{"formula": "monoclinic LiAs", "sg": "P21/c", "case": "(001) surface, 9.4 Å thick film", "xc": "r2SCAN", "surface energy σ [J m⁻²]": 0.29}
{"formula": "orthorhombic AgAlS2", "sg": "Pna21", "case": "(100) surface, 9.9 Å thick film", "xc": "optB88-vdW", "theoretical bandgap energy [eV]": 1.90, "experiment": "bulk AgAlS2 (I-42d): band gap = 3.19 eV (single crystal, 300 K, thermoreflectance)"}